DFT results

Calculations on zinc-blende AlAs (space group F-43m) (+1.6% biaxial strain in the (110) plane) with PBE0@PBE yield a calculated band gap of 2.62 eV. As measured, unstrained AlAs (cubic, F-43m) has a band gap of 2.16 eV (indirect).

Calculations on B2 CaPd with DFT-LDA (remark: doubtful) yield a mean Fermi velocity of 6.306 10⁵ m/s.

With vdW-DF-C09, we obtain for TiWSi4 (space group No. 38) a calculated band gap of 0.00 eV.

With GGA-PBE, we obtain for WP (space group No. 187) (uniaxial strain ε = -1% along [11-20]) a mean transverse strain of 0.261 %.

With DFT-LDA, we obtain for a free-standing 2D crystal of GeSb2Te4 (remark: doubtful) an electron affinity of 4.36 eV.

Calculations on GeNbO3 (space group No. 38) with GGA-PBE yield an energy of formation of -1.83 eV/atom.

With GGA-PBE, we obtain for La2FeScO6 (space group No. 123) (under an applied pressure of 10 GPa) a net moment of 0.24 μB/atom.

With rSCAN, we obtain for HfV4S5Se5 (space group No. 156) (under an applied pressure of 1 GPa) a net moment of 0.28 μB/atom.

Calculations on L12 Ni3Ge (under an applied pressure of 6 GPa) with GGA-PBEsol yield a lattice constant a of 3.495 Å, a density of 9.670 g/cm³, a mean distance to the nearest neighbour of 2.472 Å, a shortest distance from Ni to its first shell of neighbours of 2.472 Å, a longest distance from Ni to its first shell of neighbours of 2.472 Å and a change in volume of -2.563 %. Experimentally, Ni3Ge (ordered Cu3Au type, Pm-3m) at ambient pressure has a = 3.57 Å.

Calculations on ScGaGeSiO7 (space group No. 1) (biaxially strained by -1% in the (001) plane) with r2SCAN+D3(BJ)-ATM yield a mean electron mass of 0.48 m_e.

Calculations on Cu2TlSe2 (space group No. 139) with GGA-PBEsol yield a lattice constant a of 3.782 Å, a lattice constant c of 14.13 Å, a density of 8.046 g/cm³ and a mean distance to the nearest neighbour of 2.618 Å. Experiment gives it a = 3.852 Å (X-ray diffraction).

Calculations on Cd3H4O5 (space group No. 164) with GW (G₀W₀@PBE) yield a calculated smallest direct gap of 1.906 eV.

Calculations on HfTiW2Mo2 (space group No. 44) (biaxially strained by -2% in the (001) plane) with AM05 yield a density of states within about 0.2 eV of the Fermi level of 0.487 states/eV per atom.

Calculations on HfSnO4 (space group No. 115) with GGA-PBE yield a volume of 11.7 Å³/atom.

With GGA-PBE, we obtain for ScInN2 (space group R-3m) (-2% biaxial strain in the (0001) plane) a mean in-plane stress, positive in tension of -8.936 GPa.

Calculations on YLuAl2O6 (space group P-3m1) with MACE-MPA-0+D3(BJ) (machine-learned potential) yield a volume of 11.5 Å³/atom.

With GFN1-xTB (tight binding), we obtain for c-BN ((001)-plane biaxial strain: +2%, cell clamped out of plane) (remark: without LO-TO splitting) a top optical phonon of 969 cm-1. Measurements on unstrained BN (zinc blende (cubic), F-43m) find a highest zone-centre phonon of 1056 cm⁻¹ (Raman scattering).

With GGA-PBE, we obtain for ZrWO5 (space group No. 107) (remark: doubtful) an energy of formation of -2.57 eV/atom.

Calculations on V2Al5 (space group P4/mbm) (-0.5% uniaxial strain along [100]) with GGA-PBEsol yield a lattice constant c of 2.698 Å, a density of 3.646 g/cm³, a mean distance to the nearest neighbour of 2.661 Å, a shortest distance from Al to its first shell of neighbours of 2.640 Å, a longest distance from Al to its first shell of neighbours of 2.923 Å and a mean transverse strain of 0.090 %.

With DFT-LDA, we obtain for Pt3PdGe2Si2 (space group No. 6) a density of states within about 0.2 eV of the Fermi level of 0.248 states/eV per atom.

Calculations on MgSiNSb (space group No. 156) with RPBE (remark: without LO-TO splitting) yield a top optical phonon of 834 cm-1.

With GGA-PBEsol, we obtain for Cs2NiAuF6 (space group No. 225) (remark: doubtful: it includes the strain energy of another functional's geometry) an energy of formation of -2.10 eV/atom.

With GGA-PBE, we obtain for Pb4CdSnTe6 (space group No. 164) an energy of formation of -0.37 eV/atom.

With GGA-PBEsol, we obtain for hcp Mg (uniaxial strain ε = +1.5% along [11-20]) a mean transverse strain of -0.788 %.